With DFT-LDA, we obtain for hexagonal BaNiSe$_3$ in P6$_3$/mmc (remark: doubtful: it includes the strain energy of another functional's geometry) a formation energy from the elements of -0.9 eV per atom.
Calculations on rhombohedral B$_4$N$_2$PAs in R3m (-0.5% uniaxial deformation along [0001]) with HSE06 hybrid DFT yield a computed energy gap of 0.7 eV.
With HISS+SOC, we obtain for tetragonal ScZr$_4$TaSi$_4$ in P4/m a computed energy gap of 0.0 eV.
Calculations on V2Ru in P-3m1 with WC yield a DOS within ~0.2 eV of E$_F$ of 0.602 states/eV per atom.
Calculations on Ga2PSb in R3m (+2.4% uniaxial strain along [0001], other dimensions held) with r2SCAN meta-GGA yield a computed energy gap of 0.0 eV.
Calculations on orthorhombic HfSe$_2$ in Pbca with DD-r²SCANH yield a computed minimum direct band gap of 1.616 eV. When HfSe2 (1T, P-3m1) is measured, the smallest direct gap is 2.02 eV (reflectivity).
Calculations on ZrTiNb2Si2 in P4mm with PET-MAD-S 1.6 (machine-learned potential) (remark: without LO-TO splitting) yield a highest optical phonon frequency at Γ of 375 cm-1.
Calculations on tetragonal IrNiSn$_4$ in P4/mmm with PBEsol+DMFT yield a maximum long-time d-shell magnetic moment in the paramagnetic phase of 0.027 Bohr magnetons, an instantaneous d-shell moment (maximum over sites) of 0.955 Bohr magnetons and a quasiparticle mass enhancement of 1.055.
Calculations on rhombohedral Na$_3$WO$_3$F$_3$ in R3 with HSE06 hybrid DFT yield a computed minimum direct band gap of 6.364 eV.
With HSE06 hybrid DFT, we obtain for cubic MnTiF$_6$ in Fm$\bar{3}$m (+2% uniaxial deformation along [111]) a largest atomic spin magnetic moment of 4.479 Bohr magnetons, an E$_{strained}$ − E$_{unstrained}$ of 0.834 meV/atom and an applied uniaxial stress (σ > 0 for tension) of 0.875 GPa.
With r2SCAN meta-GGA, we obtain for trigonal CsYSnCl$_6$ in P312 (biaxially strained by -1.5% in the (0001) plane) an average ε$_∞$ of 2.721, a mean long-wavelength refractive index of 1.649 and a birefringence Δn (n$_e$ − n$_o$) of -0.148.
Calculations on CsNaSe in P4/nmm with GAM yield an ε(0) of 10.
With r2SCAN meta-GGA, we obtain for Ga8PAs6Sb in R3m (on the lattice of Al8PAs6Sb) (remark: doubtful: the gap is so narrow that the bands may be crossed or inverted) a computed energy gap of 0.1 eV.
With PET-OMat-S (machine-learned potential), we obtain for monoclinic Ba$_4$P$_2$IBr in P2/m a mean atomic volume of 40 A^3/atom.
Calculations on trigonal Ta$_2$V$_2$CN in P3m1 (at the lattice parameters of Ta$_2$Nb$_2$CN) with r2SCAN meta-GGA yield a ρ$_{ph}$(300 K) in the ab plane of 45.70 μΩ cm, a phonon contribution to the c-axis resistivity at room temperature of 40.05 μΩ cm, a λ$_{ep}$ of 0.569 and an electron mean free path λ (300 K) of 3.526 nm.
With HSE06 hybrid DFT, we obtain for NaCuC2 in P4/mmm a formation energy from the elements of 0.3 eV per atom.
Calculations on cubic MoSi in P2$_1$3 (at the lattice parameters of VSi) with r2SCAN meta-GGA (remark: without LO-TO splitting) yield a highest optical phonon frequency at Γ of 501 cm-1.
With r²SCANh, we obtain for GdSiO in C2/m a mean atomic volume of 18 A^3/atom.
With DFT (PBEsol), we obtain for trigonal Ta$_4$VC$_2$N$_3$ in P3m1 a DOS within ~0.2 eV of E$_F$ of 0.481 states/eV per atom, a modulus of rigidity (Hill average) of 215.3 GPa, a polycrystalline Young's modulus (Hill) of 530.8 GPa, an elastic tensor component C$_{11}$ of 611.0 GPa, an elastic tensor component C$_{12}$ of 197.3 GPa and an elastic tensor component C$_{13}$ of 132.8 GPa.
Calculations on tetragonal Ba$_2$Lu$_2$O$_5$ in P4/mmm (+3% biaxial strain parallel to (001), zero out-of-plane strain) with DSH+SOC yield a computed minimum direct band gap of 4.661 eV.
With DFT (PBEsol), we obtain for orthorhombic Y$_2$Sc$_2$InN$_5$ in Immm a mean atomic volume of 13 A^3/atom.
With HSE06 hybrid DFT, we obtain for orthorhombic Lu$_2$Pd$_2$Ge in Immm (remark: doubtful: it includes the strain energy of another functional's geometry) a formation energy from the elements of -1.0 eV per atom.
With DFT-LDA, we obtain for tetragonal CaSnTe$_2$ in P4/mmm a direction-averaged hole mass m$_h$ (harmonic mean) of 0.055 m_0.
With r2SCAN meta-GGA, we obtain for monoclinic VNbAs$_2$P$_2$ in Cm a density of 6.136 g/cm3, an average distance from each atom to its closest neighbor of 2.480 angstrom, a lattice parameter along the a axis of 8.966 angstrom, a unit-cell parameter b of 3.281 angstrom, a lattice parameter c of 7.534 angstrom and an interaxial angle β in the conventional cell of 119.7 deg.